Computed values

Sc₆In₂ON [P4/mmm, No. 123] | BLYP | lowest optical phonon frequency at Γ (imaginary shown as negative) 101.6 cm-1
CuTa₃Nb₂Ru₆ [P4mm, No. 99] | DFT (r2SCAN) | density ρ 12.62 g/cm3 | mean nearest-neighbour (NN) spacing 2.664 Å | lattice parameter along the a axis 3.128 Å | unit-cell edge length c 18.81 Å | mean Cu-site bond distance (CN = 8) 2.628 Å
TaZrInAl [P4mm, No. 99] | hybrid DFT (HSE06) | theoretical band gap Eg 0.00 eV
ZrTaSnSe₆ [Cm, No. 8] | rVV10 | mean atomic volume 25.8 Å³/atom
Mg3Nb2O8 [C2/m], -3% uniaxial strain along [100] | MACE-MPA-0+D3(BJ) (machine-learned potential) | mean atomic volume 12.0 Å³/atom
Zr₄Fe₂Pt₂SbAs₃ [C2, No. 5], -3% isotropic strain within the (100) plane | DFT (r2SCAN) | theoretical Eg (direct) 1.548 eV
LuNi₄Ga₂Al [R3̄m, No. 166], -0.5% isotropic strain within the (101̄0) plane | DFT (r2SCAN) | mean atomic volume 13.6 Å³/atom
AlBN₂ [P3m1, No. 156] | DFT (PBEsol) (remark: without LO-TO splitting) | highest phonon wavenumber at q = 0 (without LO–TO splitting) 1019 cm-1
CoNi [Pm3̄m, No. 221] | PBEsol+DMFT | largest paramagnetic-state d-shell local moment at long times 1.404 μ_B | maximum equal-time d-shell moment 1.776 μ_B | quasiparticle mass enhancement 4.095
AgCrP₂S₆ [P2/c, No. 13], +2.4% axial strain in the [001] direction | DFT-LDA (remark: not the ground state) | highest spin moment of any atom 3.002 μ_B
trigonal Se [P3121] | DFT-LDA | theoretical Eg (direct) 1.430 eV [experiment: smallest direct gap = 1.95 eV (at an unstated temperature)]
CaMgSn₂P₄ [I4̄, No. 82] | PET-MAD-S 1.6+D3(BJ) (machine-learned potential) | G_Hill 15.70 GPa | E_Hill 42.77 GPa | C11 88.48 GPa | C12 45.69 GPa | C13 48.98 GPa | C33 46.70 GPa
Ta₄ZnSnC₂ [P6̄m2, No. 187] | DFT (r2SCAN) | mean atomic volume 15.0 Å³/atom
2H-VTe₂ | DFT-LDA | net spin moment 0.21 μB per atom
Ti₅Co₆Cu [Immm, No. 71] | PBEsol+DMFT | theoretical band gap Eg 0.00 eV
orthorhombic FeSi₂ | MACE-MPA-0 (machine-learned potential) | bulk elastic modulus 157 GPa [experiment: bulk modulus = 243.5 GPa]
Ag₂NiAl₄ [R3̄m, No. 166] | DFT (r2SCAN) | formation enthalpy -0.13 eV per atom
C₆H₄Br₂O₂S [Pc, No. 7], +2% biaxial strain in (001), no Poisson relaxation | rVV10 (remark: doubtful) | conduction-band effective mass 0.93 m₀
Co7CuNi2 [P3m1] | DFT (r2SCAN) | average DOS within approximately ±0.2 eV of the Fermi level 0.679 states/eV per atom | spin polarisation near the Fermi level -61.77 % | highest spin moment of any atom 1.938 μ_B
LaLu3As4 [Cmmm] | PET-OMat-S (machine-learned potential) (remark: without LO-TO splitting) | highest phonon wavenumber at q = 0 (without LO–TO splitting) 194 cm-1
HgZn₅S₅Se [P3m1, No. 156], -2.4% [0001] uniaxial strain, lateral dimensions fixed | AM05 | optical absorption threshold at 10 per micron 3.066 eV | optical reflectivity at a wavelength of 589 nm 22.83 % | refractive index at 589 nm 2.814 | 589 nm extinction coefficient 0.194 | refractive index at 193 nm 2.460 | 193 nm extinction coefficient 1.857
CdCr2GeO6 [R3], on the lattice of CdCr2SnO6 | DFT (PBEsol) | bulk elastic modulus 154 GPa
LaMnNP [P4/nmm, No. 129], +1.5% isotropic strain within the (001) plane | DFT-LDA (remark: doubtful) | strain energy Es 6.542 meV per atom | average in-plane stress (σxx + σyy)/2 (tensile > 0) 4.755 GPa
MgAgAlSe₃ [Cm, No. 8] | rSCAN (remark: doubtful: it includes the strain energy of another functional's geometry) | formation enthalpy -0.96 eV per atom
Ti₃CoIr₂Si₃ [P3m1, No. 156] | OFR2 | average DOS within approximately ±0.2 eV of the Fermi level 0.689 states/eV per atom
V₃Pd₇ [C2/m, No. 12], AFM, alternating (010) planes | DFT (PBEsol) | theoretical band gap Eg 0.00 eV
VGe₂ [I4/mmm, No. 139] | hybrid DFT (HSE06) | mean atomic volume 14.3 Å³/atom
Mo₃Ru₄Zn [R3̄m, No. 166] | N12 | formation enthalpy 0.11 eV per atom
CaH₂ [P4₂/mnm, No. 136] | DFT (PBEsol) | theoretical band gap Eg 2.56 eV
C10H8N2S2 [P21/c], at 3 GPa | rVV10 (remark: doubtful) | reciprocal of the direction-averaged inverse hole effective mass 1.292 m₀
AgMnTiS₄ [Imma, No. 74] | DFT (PBEsol) | lattice parameter along the a axis 7.052 Å | length of lattice vector b 7.198 Å | unit-cell edge length c 10.07 Å | density ρ 4.404 g/cm3 | mean nearest-neighbour (NN) spacing 2.383 Å
Nb₇C₂N₅ [Immm, No. 71], Immm atomic arrangement with 43% mixed pairs | DFT (r2SCAN) | formation enthalpy -1.05 eV per atom